Simulation summary

When ordered In<sub>0.2</sub>Ga<sub>0.8</sub>As in R3m is calculated with DFT-PBEsol (remark: without LO-TO splitting), the maximum zone-center phonon frequency (no LO-TO splitting) is 269 cm^-1.

We ran DFT-PBEsol on Ca<sub>8</sub>AgAu<sub>3</sub> in P422 (remark: without LO-TO splitting) and found that its maximum zone-center phonon frequency (no LO-TO splitting) is 190 cm^-1.

We ran SevenNet-0 (machine-learned potential) on Cs<sub>2</sub>ZnO<sub>2</sub> in Ibam (remark: without LO-TO splitting) and found that its maximum zone-center phonon frequency (no LO-TO splitting) is 430 cm^-1.

When Mn<sub>4</sub>Fe in I4/m (at 6 GPa) is calculated with AM05, the near-Fermi-level density of states (DOS, window half-width ≈ 0.2 eV) is 1.430 states/eV per atom, the spin polarisation of the electronic states near the Fermi level is 38.25 % and the highest spin magnetic moment among all atomic sites is 2.058 μB.

We ran HSE03 on CrPt<sub>2</sub>Pd in P4/mmm and found that its magnetic moment is 0.7 μB per atom.

We ran DFT-PBEsol on Mg<sub>2</sub>NbPd<sub>3</sub> in P4/mmm (+1% biaxial strain in the (100) plane) and found that its wavenumber of the lowest-lying optical phonon at the Brillouin zone centre (negative if imaginary) is 80.42 cm^-1.

When InSiTe<sub>3</sub> in P-31m (-1.6% uniaxial strain along [1-100]) is calculated with rVV10, the wavenumber of the lowest-lying optical phonon at the Brillouin zone centre (negative if imaginary) is 26.72 cm^-1.

When Ti3VAl2C2 in P3m1 is calculated with HSE12, the V/N is 13 A^3/atom.

When Cu<sub>2</sub>SnS<sub>3</sub> in Imm2 (-2% biaxial strain in the (001) plane) is calculated with DFT-HSE06, the V/N is 20 A^3/atom. As measured, unstrained Cu2SnS3 (Cc) has a volume of 20.06 Å³/atom (293 K, diffraction).

When Y2CuAg in Amm2 is calculated with PET-OMat-S (machine-learned potential) (remark: without LO-TO splitting), the maximum zone-center phonon frequency (no LO-TO splitting) is 155 cm^-1.

We ran r²SCAN50 on BeSiSb<sub>2</sub> in I-42d and found that its theoretical smallest direct gap is 3.183 eV.

When W<sub>2</sub>MoS<sub>5</sub>Se in Cm is calculated with PET-OMAD-S+D3(BJ) (machine-learned potential), the B<sub>0</sub> is 81 GPa.

When Cd<sub>6</sub>HgS<sub>6</sub>Se in R3m is calculated with DFT-HSE06 (remark: without LO-TO splitting), the maximum zone-center phonon frequency (no LO-TO splitting) is 295 cm^-1.

When Ca<sub>2</sub>MgSe<sub>3</sub> in P-3m1 is calculated with DFT-HSE06, the theoretical smallest direct gap is 3.672 eV.

We ran DFT-PBEsol on Ga3Al3P2Sb4 in P3m1 (remark: without LO-TO splitting) and found that its maximum zone-center phonon frequency (no LO-TO splitting) is 411 cm^-1.

When HfGeSe in P4/nmm is calculated with DFT-PBEsol (remark: without LO-TO splitting), the maximum zone-center phonon frequency (no LO-TO splitting) is 220 cm^-1.

We ran WC on YPdAs in P63mc and found that its theoretical bandgap energy is 0.0 eV.

We ran DFT-PBEsol on LaSc<sub>5</sub>N<sub>6</sub> in P-3m1 and found that its near-Fermi-level density of states (DOS, window half-width ≈ 0.4 eV) is 0.089 states/eV per atom, its Hill-averaged shear modulus G<sub>H</sub> is 132.7 GPa, its Hill Young's modulus E<sub>H</sub> is 322.8 GPa, its single-crystal elastic constant C11 is 352.7 GPa, its single-crystal elastic constant C12 is 95.57 GPa and its single-crystal elastic constant C13 is 101.7 GPa.

We ran r²SCAN+D4 on ordered Ga<sub>0.25</sub>Al<sub>0.75</sub>As in Pmm2 and found that its ΔH<sub>f</sub> is -0.6 eV/atom.

When K2VI3F in Immm is calculated with DFT (LDA), the near-Fermi-level density of states (DOS, window half-width ≈ 0.2 eV) is 0.366 states/eV per atom, the spin polarisation of the electronic states near the Fermi level is 100 % and the highest spin magnetic moment among all atomic sites is 3.060 μB.

When monoclinic Ga<sub>2</sub>O<sub>3</sub> (+3% biaxial strain in the (010) plane) is calculated with DFT-r2SCAN, the static dielectric constant is 12. In the lab, unstrained Ga2O3 (C2/m) shows a static permittivity of 10 (approximate).

When LaRuGe in P4/nmm is calculated with BLYP, the theoretical bandgap energy is 0.0 eV.

When Zr<sub>4</sub>N<sub>3</sub> in Cmmm is calculated with DFT-PBEsol, the near-Fermi-level density of states (DOS, window half-width ≈ 0.2 eV) is 0.381 states/eV per atom.

When BaBeGeO4 in Cm is calculated with DFT (LDA), the orientationally averaged effective hole mass (harmonic average) is 2.134 m_0.